Calculated properties

ordered Mg0.5Cd0.5Se in R3m, at the lattice parameters of MgZnSe2 by PBE → calculated smallest direct gap 1.550 eV
ordered GaSe0.5S0.5 in R3m, under 4.5 GPa pressure by HSE06@PBE → calculated smallest direct gap 1.997 eV
Hf3N4 in Fd-3m by optB88-vdW → calculated smallest direct gap 1.238 eV [observed: Hf3N4 (I-43d): band gap = 1.8 eV (at an unstated temperature, by x-ray absorption and emission)]
O2Si in Pna21, +1.5% biaxial strain parallel to (001) by HSE06@PBE → calculated smallest direct gap 7.395 eV [observed: unstrained O2Si (P42/mnm): optical gap = 8.75 eV (single crystal, 290 K, optical absorption threshold)]
Ce2BaSnO6 in R3, on the lattice of Ce2SnPbO6 by r2SCANh → calculated smallest direct gap 2.456 eV
I6Rb3Sc in Fm-3m, at the lattice parameters of K3ScI6 by HSE06 → calculated smallest direct gap 3.644 eV
monoclinic O6Sr2WZn, uniaxially strained by +1.5% along [010], zero transverse strain by HSE06@PBE → calculated smallest direct gap 5.144 eV
zinc-blende CdTe, ε_biax = +1% in the (110) plane, all other strains zero by GW (G0W0@PBE) → calculated smallest direct gap 1.350 eV [observed: unstrained CdTe (F-43m): band gap = 1.45 eV (bulk)]
C2PtRb2 in P-3m1 by TPSS → calculated smallest direct gap 1.133 eV
ordered AlSe0.75S0.25 in P3m1 by GW (G0W0@PBE) → calculated smallest direct gap 3.304 eV
alpha-PbO2-type SnO2 in Pbcn, -1% biaxial strain in the (010) plane by HSE06@PBE → calculated smallest direct gap 3.130 eV [observed: SnO2 (Pbcn): band gap = 3.74 eV (film, optical transmission)]
GeTe, two-dimensional crystal by RPBE → calculated smallest direct gap 1.000 eV
Ba2HfO6Pb in P4/mmm by HSE06 → calculated smallest direct gap 3.011 eV
AlInN3Sc in Imm2, uniaxial [001] strain of +2.4% by PBEsol → calculated smallest direct gap 1.877 eV
ordered GeS1.5Se0.5, two-dimensional crystal, at the lattice parameters of Sn2S3Se by HSEsol → calculated smallest direct gap 1.387 eV
CdO2Pb in P21/m, at the lattice parameters of CdSnO2 by HSE06@PBE → calculated smallest direct gap 2.079 eV
O3PbSn in P4mm by GLLB-SC → calculated smallest direct gap 3.936 eV [observed: O3PbSn (Fd-3m): band gap = 2.8 eV (powder, UV-vis diffuse reflectance)]
GaBP2 in P3m1, +0.5% biaxial strain in the (0001) plane by LDA → calculated smallest direct gap 0.997 eV
ordered K0.5Li0.5S in P3m1 by HSE06@PBE → calculated smallest direct gap 2.200 eV
Al2BiLaO6 in R32 by optB88-vdW → calculated smallest direct gap 2.853 eV
rhombohedral perovskite AlBiO3 by WC → calculated smallest direct gap 2.903 eV
Hf2S6Ti in P-3m1 by r2SCAN+D3(BJ) → calculated smallest direct gap 0.739 eV
BrNi2P in P-4m2 by HSE06 → calculated smallest direct gap 0.945 eV
InNbO6Pb2 in P4/mmm by r2SCAN+rVV10 → calculated smallest direct gap 2.000 eV